CdMg3Se6Zn2 (No. 156) | GGA-PBE | m_h* (harmonic average over directions) 0.452 mₑ
C2SiTa (No. 186) | GGA-PBEsol | min. optical phonon freq. at Γ (imag. as negative) 54.36 cm⁻¹
BaClF (No. 129), (100) plane strained biaxially by -0.5% | HSE06@PBE | computed direct band gap 6.818 eV
rhombohedral I3Sb, (0001) plane strained biaxially by +0.5% | PET-OMat-S+D3(BJ) (machine-learned potential) | V/N 40.7 A^3/atom [experiment: unstrained I3Sb (R-3): volume = 42.20 Å³/atom (diffraction)]